How well do first-principles methods describe MgNi3C (Pm-3m)?

### Bulk modulus
| source | value | notes |
|---|---|---|
| MACE-MPA-0 (machine-learned potential) | 167 GPa | calculated |
| LDA | 212.4 GPa | calculated |
| PET-OMAD-S (machine-learned potential) | 183.8 GPa | calculated |
| r²SCAN | 188 GPa | calculated |
| PBEsol | 194 GPa | calculated |
| PBE | 174.3 GPa | calculated |
| experiment | 156.9 GPa | powder, synchrotron XRD in a diamond anvil cell to 32 GPa |

### Plasma energy
| source | value | notes |
|---|---|---|
| PBEsol | 3.365 eV | calculated |
| PBE | 3.279 eV | calculated |
| r²SCAN | 3.473 eV | calculated |
| r²SCAN+rVV10 | 3.467 eV | calculated |
| experiment | 2.11 eV | polycrystal, 300 K, Drude-Lorentz fit to infrared conductivity |

### Debye temperature
| source | value | notes |
|---|---|---|
| PBE | 431 K | calculated |
| optB86b-vdW | 432 K | calculated |
| vdW-DF3-opt2 | 429 K | calculated |
| RPBE | 425 K | calculated |
| PBE+D3 | 448 K | calculated |
| LDA | 455 K | calculated |
| revTPSS | 460 K | calculated |
| vdW-DF2 | 351 K | calculated |
| AM05 | 459 K | calculated |
| PBEsol | 450 K | calculated |
| BEEF-vdW | 429 K | calculated |
| rVV10 | 411 K | calculated |
| OFR2 | 430 K | calculated |
| rev-vdW-DF2 | 428 K | calculated |
| experiment | 287 K | cubic antiperovskite, ceramic, calorimetric, specific heat at 8 T |
| experiment | 280 K | polycrystal, calorimetric, relaxation calorimetry |

### Lattice constant a
| source | value | notes |
|---|---|---|
| LDA | 3.732 Å | calculated |
| LAK | 3.83 Å | calculated |
| PBE | 3.819 Å | calculated |
| AM05 | 3.77 Å | calculated |
| HSE06+D3 | 3.73 Å | calculated |
| rVV10 | 3.839 Å | calculated |
| vdW-DF-cx | 3.786 Å | calculated |
| PBEsol | 3.773 Å | calculated |
| vdW-DF2 | 3.902 Å | calculated |
| BLYP | 3.867 Å | calculated |
| PBE+D3 | 3.778 Å | calculated |
| HSE06 | 3.777 Å | calculated |
| r²SCAN | 3.782 Å | calculated |
| PBE0 | 3.774 Å | calculated |
| experiment | 3.811 Å | 295 K, time-of-flight neutron powder diffraction |
| experiment | 3.81 Å | powder |
| experiment | 3.812 Å | cubic anti-perovskite |
| experiment | 3.806 Å | cubic antiperovskite, powder |

### Band gap
| source | value | notes |
|---|---|---|
| PBEsol | 0.00 eV | calculated |
| PW91 | 0.00 eV | calculated |
| PBEsol+DMFT | 0.00 eV | calculated |
| LDA | 0.00 eV | calculated |
| vdW-DF2 | 0.00 eV | calculated |
| revPBE | 0.00 eV | calculated |
| PBE | 0.00 eV | calculated |
| revTPSS | 0.00 eV | calculated |
| r²SCAN | 0.00 eV | calculated |
| TPSS | 0.00 eV | calculated |
| LAK | 0.00 eV | calculated |
| PBE+SOC | 0.00 eV | calculated |
| SCAN | 0.00 eV | calculated |
| HSE06 | 0.00 eV | calculated |
| experiment | 0 eV | perovskite, a metal, no gap |